{"formula": "triclinic In₂GaAlSe₄S₂", "sg": "No. 1", "xc": "PET-OMat-S (machine-learned potential)", "formation energy [eV/atom]": -0.54}
{"formula": "h-ZrRuP", "sg": "No. 189", "xc": "LDA", "near-Fermi-level density of states (DOS, window half-width ≈ 0.4 eV) [states/eV per atom]": 0.515}
{"formula": "zabuyelite (Li₂CO₃)", "xc": "PBE", "cell volume per atom [Å3/atom]": 10.1, "experimental value": "volume 9.74 Å³/atom (diffraction)"}
{"formula": "tetragonal Sc₄InN₅(001)", "sg": "No. 87", "case": "film thickness 4.5 Å", "xc": "PBEsol", "surface energy σ [J/m²]": 1.19}
{"formula": "GaS", "sg": "R-3m", "case": "sheet, 1 layer", "xc": "r2SCAN+rVV10", "computed minimum direct band gap [eV]": 3.119, "experimental value": "GaS (3-layer polytype, R-3m): band gap 2.55 eV (film, room-temperature photoluminescence)"}
{"formula": "tetragonal YSc₂InN₄", "sg": "No. 119", "case": "neutral Y antisite on the Sc site (YSc) (site 2 of 2), in-plane strain: +2.25% biaxial, plane: (001), cell size: 32 atoms, μ_i = μ_i(pure element)", "xc": "PBEsol", "defect formation enthalpy ΔH_f [eV]": 0.32}
{"formula": "PdPtAsI", "sg": "R3m", "case": "sheet, 1 layer", "xc": "PBE+D3(BJ)", "remark": "doubtful", "WF [eV]": 4.75}
{"formula": "zircon-type ScAsO4", "sg": "I41/amd", "case": "(110) surface, 7.2 Å film", "xc": "PBE", "electron affinity [eV]": 4.71}